DFT results

HSE06 gives a (010)-oriented Ni3Si4 surface (No. 12) (7.2 Å film) a calculated band gap of 0.00 eV.
PBEsol predicts that Cd_Zn (q = 0) (site 3 of 3) in CdZn3SnO6 (No. 160) (33-atom cell, from the pure elements) has a defect formation energy of 0.41 eV.
PBEsol predicts that Mn4Fe4PdPtNi2 (No. 8) (remark: doubtful) has a V/N of 11.5 Å³ per atom.
vdW-DF3-opt1 gives a (11-20)-oriented SrMg2Pt surface (No. 160) (6.9 Å film) a calculated band gap of 0.00 eV.
WC predicts that a (001)-oriented ScTiSi surface (No. 129) (21.5 Å film) has a workfunction of 3.16 eV.
SevenNet-0 (machine-learned potential) gives In_Ru in RuCoNi2Al4 (No. 123) (1 in 4) a substitution energy E_sub of 2.40 eV.
HSE06 predicts that Zn4Cd6SeSTe8 (No. 1) has a calculated band gap of 1.74 eV.
PBEsol gives a (101)-oriented Ti2Rh4Ni2B surface (No. 139) (4.4 Å film) an electronic DOS in a window of about ±0.2 eV centered on the Fermi energy of 1.380 states/eV per atom.
PBEsol predicts that LiCuIn4AsPS4 (Pmn21) has a V/N of 23.2 Å³ per atom.
r2SCAN gives Ir_Sb (q = 0) in IrBiSb (No. 2) (36-atom cell, from the pure elements) a defect formation energy of 3.42 eV.
r2SCAN gives Pt_W in WGe2 (No. 139) (1 in 9) an electronic DOS in a window of about ±0.4 eV centered on the Fermi energy of 0.245 states/eV per atom.
LDA predicts that a (110)-oriented VSnO4 surface (No. 109) (4.6 Å film) (remark: doubtful: it includes the strain energy of another functional's geometry) has a specific surface energy of 0.93 J m-2.
r2SCAN predicts that an isolated sheet of Bi4Sb2SeTe8 has an ionization potential of 5.37 eV.
PET-MAD-S 1.6 (machine-learned potential) predicts that Cd4SnSe5 (No. 139) has an elastic stiffness c44 of 25.18 GPa, a Hill-averaged Poisson ratio of 0.294, a longitudinal acoustic velocity (polycrystalline average) of 3.821 km s⁻¹, a transverse sound velocity v_t of the polycrystalline aggregate of 2.063 km s⁻¹ and a Debye temperature derived from elastic moduli of 238.6 K.
HSE06 gives a (110)-oriented film of EuIn4 (about 9 Å thick, with Tl for the outermost In) a calculated band gap of 0.00 eV.
PBEsol predicts that Ru5Co3 (P3m1) has an elastic stiffness c13 of 167.3 GPa, an elastic stiffness c33 of 544.8 GPa, an elastic stiffness c44 of 146.2 GPa, a maximum local spin moment of 1.405 μ_B, a Hill-averaged Poisson ratio of 0.265 and a longitudinal acoustic velocity (polycrystalline average) of 6.721 km s⁻¹.
r2SCAN predicts that Cr_Ca in triclinic CaGe2O5 (1 in 4) has a net spin magnetisation per cell of 4 μ_B and a maximum local spin moment of 3.310 μ_B.
HSEsol gives a (001)-oriented Pt2Ni8Ga surface (No. 12) (10.9 Å film) an electronic DOS in a window of about ±0.2 eV centered on the Fermi energy of 0.293 states/eV per atom, a spin polarization near E_F of -16.65 % and a maximum local spin moment of 0.968 μ_B.
r2SCAN gives a (110)-oriented Ti3Zn2Ga surface (No. 123) (7.9 Å film) a workfunction of 4.04 eV.
HSE06 gives Ca3MgB16 (No. 6) a calculated band gap of 0.28 eV.
r2SCAN gives In_Ga in Fe6GaSi (No. 123) (1 in 4) an electronic DOS in a window of about ±0.4 eV centered on the Fermi energy of 0.729 states/eV per atom, a spin polarization near E_F of -44.75 %, a net spin magnetisation per cell of 54.18 μ_B and a maximum local spin moment of 2.616 μ_B.
HSE06 predicts that Cs2NiPdC4N4Br2 (No. 139) has a maximum local spin moment of 1.607 μ_B.
PBE0 gives S_Cl in Cs2SeF4Cl2 (No. 87) (1 in 8) (remark: doubtful) a calculated largest energy gap near the Fermi level of 2.370 eV.
PBEsol predicts that Au_Mo in ZnMoO4 (No. 13) (1 in 4) has a calculated largest energy gap near the Fermi level of 1.485 eV and a calculated occupied-unoccupied gap of 0.000 eV. Experiment gives undoped ZnMoO4 (P2/c) a band gap of 3.17 eV (powder, diffuse reflectance).